crystal & symmetry & case & observed & method & remark & result \\
\hline
Ba$_{3}$Ca & #225 & - & - & GGA-PBEsol & - & formation energy 0.02 eV/atom \\
CoCuIn$_{2}$ & #44 & - & - & MACE-MPA-0 (machine-learned potential) & - & volume 17.7 Å³/atom \\
ScGaAlN$_{3}$ & #44 & +1.5% axial strain in the [010] direction & - & GGA-PBEsol & - & lattice constant a 2.990 Å; lattice constant b 4.407 Å; lattice constant c 8.916 Å; density 5.192 g/cm³; mean distance to the nearest neighbour 2.063 Å; shortest distance from N to its first shell of neighbours 2.024 Å \\
Na$_{2}$Ga$_{2}$TeSe$_{3}$ & #5 & - & - & HSE & - & lowest optical phonon at the zone centre (negative if imaginary) 50.05 cm⁻¹ \\
La$_{4}$Au$_{2}$Zn$_{3}$Ag$_{3}$ & #42 & - & - & HSE & - & calculated band gap 0.00 eV \\
CaMg$_{2}$H$_{6}$ & #123 & (110)-plane biaxial strain: +2.4% & - & r²SCAN+D3(BJ)-ATM & - & volume 12.0 Å³/atom \\
ZnBiI & #63 & - & - & rVV10 & - & formation energy -0.37 eV/atom \\
GaAl3N4 & P3m1 & at 15 GPa & Al0.75Ga0.25N (alloy, wurtzite, P63mc): band gap = 5.25 eV (film, 300 K, deep-UV photoluminescence) & HSE & - & calculated band gap 5.26 eV \\
Ca$_{2}$MgPAs & #36 & (010)-plane biaxial strain: +2.4% & - & GGA-PBEsol & - & volume 24.6 Å³/atom \\
Pt$_{2}$Pd$_{3}$ & #139 & biaxially strained by +1.5% in the (110) plane, cell otherwise fixed & - & LAK & - & density of states within about 0.2 eV of the Fermi level 1.876 states/eV per atom \\
TiSnSe4 & P-3m1 & - & - & rVV10 & - & volume 24.9 Å³/atom \\
Sn$_{2}$S$_{2}$SeTe & #156 & -1% axial strain in the [1-100] direction & - & MS0 & - & density of states within about 0.2 eV of the Fermi level 0.193 states/eV per atom \\
BeAgVO4 & I-4 & - & - & r²SCAN+D3(BJ) & - & calculated smallest direct gap 2.360 eV \\
bismuth tetratitanate (Bi$_{2}$Ti$_{4}$O$_{11}$) & #12 & - & - & r²SCAN & - & lowest optical phonon at the zone centre (negative if imaginary) -50.83 cm⁻¹ \\
Cs2K3NaH4F2 & C2 & +1.5% biaxial strain in the (001) plane & - & HSE & - & calculated band gap 4.17 eV \\
Al$_{2}$NP & #156 & at a pressure of 1.5 GPa & - & LDA & - & volume 14.5 Å³/atom \\
Ba2LuAsO6 & Fm-3m & - & - & r²SCAN & - & volume 13.5 Å³/atom \\
Hf$_{2}$Nb$_{5}$VS$_{12}$ & #1 & - & - & MACE-MPA-0 (machine-learned potential) & - & shear modulus (Hill average) 29.16 GPa; Young's modulus (Hill average) 72.49 GPa; highest zone-centre vibration of the computed cell 364.4 cm⁻¹; Poisson's ratio (Hill average) 0.243; longitudinal speed of sound in a polycrystal 4.165 km/s; transverse speed of sound in a polycrystal 2.427 km/s \\
WGeSi & #12 & - & - & GGA-PBEsol & doubtful & Drude plasma energy (mean over directions) 2.817 eV \\
Mg$_{2}$AuIn & #65 & - & - & WC & - & density of states within about 0.2 eV of the Fermi level 0.287 states/eV per atom; mean Fermi velocity 10.62 10⁵ m/s \\
KTlCu$_{2}$Br$_{2}$Cl$_{2}$ & #5 & - & - & GGA-PBEsol & - & volume 27.9 Å³/atom \\
Al2CS & I-42d & - & - & r²SCAN & - & volume 15.2 Å³/atom \\
BaTiO3 & Amm2 & - & - & r²SCAN & - & longest distance from Ba to its first shell of neighbours 2.977 Å \\
ZrWS2Te2 & P3m1 & - & - & vdW-DF2 & - & volume 27.0 Å³/atom \\